First-principles data

* cubic sodium selenoantimonate (space group I$\bar{4}$3m, No. 217): perturbation theory (r²SCAN) ε$_{inf}$ specified in the AMSET settings 5.4
* Zn$_3$BeSe$_4$ (space group R3m, No. 160): r2SCAN r2SCAN phonon thermal conductivity in the a direction at 300 K from Boltzmann transport theory 16.24 W m-1 K-1, κ$_{lat}$,b (300 K, BTE, r2SCAN) 16.24 W m-1 K-1, c-axis lattice thermal conductivity at 300 K from the Boltzmann transport equation with r2SCAN 14.12 W m-1 K-1, MFP below which phonons contribute 50% of κ$_{lat}$ at 300 K (r²SCAN, BTE) 198.9 nm, isotopically pure average lattice thermal conductivity at 300 K (r2SCAN, BTE) 16.32 W m-1 K-1, Γ$_{4ph}$/Γ$_{total}$ of heat-carrying phonons at 300 K (r2SCAN, BTE) 12.6 %
* TiNbB$_2$ (space group Amm2, No. 38): anisotropic Eliashberg theory in r²SCAN anisotropic Eliashberg T$_c$ (r2SCAN, with any spin-orbit correction) 0.1 K
* SrNb$_8$O$_{14}$ (space group Pbam, No. 55): perturbation theory (r²SCAN) ε$_{inf}$ specified in the AMSET settings 11.0
* SrCa$_2$V$_2$O$_8$ (space group R$\bar{3}$, No. 148), temperature: 300: Boltzmann equation in the hybrid HSE06 direction-averaged lattice thermal conductivity κ$_{lat}$ at 300 K from the HSE06 phonon BTE 1.65 W m-1 K-1, lattice thermal conductivity along the least conductive direction at 300 K (BTE, HSE06) 1.51 W m-1 K-1, anisotropy factor κ$_{lat}$(max)/κ$_{lat}$(min) at T = 300 K from the BTE with the HSE06 hybrid functional 1.28, mode-averaged relative phonon linewidth ⟨Γ/ω⟩ (HSE06 + BTE, 300 K) 6.46 %, proportion of lattice thermal conductivity due to interband phonon tunnelling at 300 K (Boltzmann transport, HSE06) 34.58 %
* Cd2Sn2AsP3 (space group C2): r2SCAN largest principal value of the r2SCAN BTE lattice thermal conductivity tensor at 300 K 13.79 W m-1 K-1
* LiNiBe4 (space group F-43m): r2SCAN r2SCAN pairing gap variation over the Fermi surface, with spin-orbit correction if any 23 %, defect-free London length λ$_L$ calculated with r2SCAN, including the spin-orbit correction if any 44 nm, clean-limit coherence length (r2SCAN, with any SOC correction) 140 nm, λ⟨ω²⟩ (r2SCAN, with any SOC correction) 1370 meV², Allen-Dynes logarithmic average frequency ω$_{ln}$ (r2SCAN, any SOC correction included) 41.0 meV
* copper metavanadate (CuV$_2$O$_6$) (space group P$\bar{1}$, No. 2): HSE06 (remark: the magnetic order is undecided) net spin moment 0.11 μB/atom
* PbTaSe$_2$ (space group P$\bar{6}$m2, No. 187): r²SCAN+rVV10 formation enthalpy -0.71 eV atom⁻¹
* ZnGaAsS (space group R3m, No. 160): r2SCAN formation enthalpy -0.68 eV atom⁻¹
* (121) CdGaAlSe$_4$ surface (space group I$\bar{4}$, No. 82): r2SCAN surface formation energy 0.54 J/m2
* SrAlSiN3 (space group P21): strained cells' stresses (r²SCAN) longitudinal modulus M passed to AMSET 308 GPa
* chalcopyrite ZnSiP2 (space group I-42d): r2SCAN V/N 18.9 Å³/atom
* Li$_2$SnSe$_3$ (space group Cc, No. 9): r2SCAN V/N 25.8 Å³/atom [experiment: volume = 25.08 Å³/atom (173 K, diffraction)]
* Pr$_3$Sb$_2$Te (space group Immm, No. 71): r²SCAN+rVV10 shear modulus 36 GPa, Young's modulus 91 GPa
* AlSiCN (space group Pca2$_1$, No. 29), wavelength: 405, thickness: 400, diameter: 20, bias: 0.8, gap: HSE06, bands: semilocal: AMSET (on r²SCAN's bands) electron mobility (μ$_e$) in the PD 730.1 cm² V⁻¹ s⁻¹, μ$_p$ in the photodiode 151.1 cm² V⁻¹ s⁻¹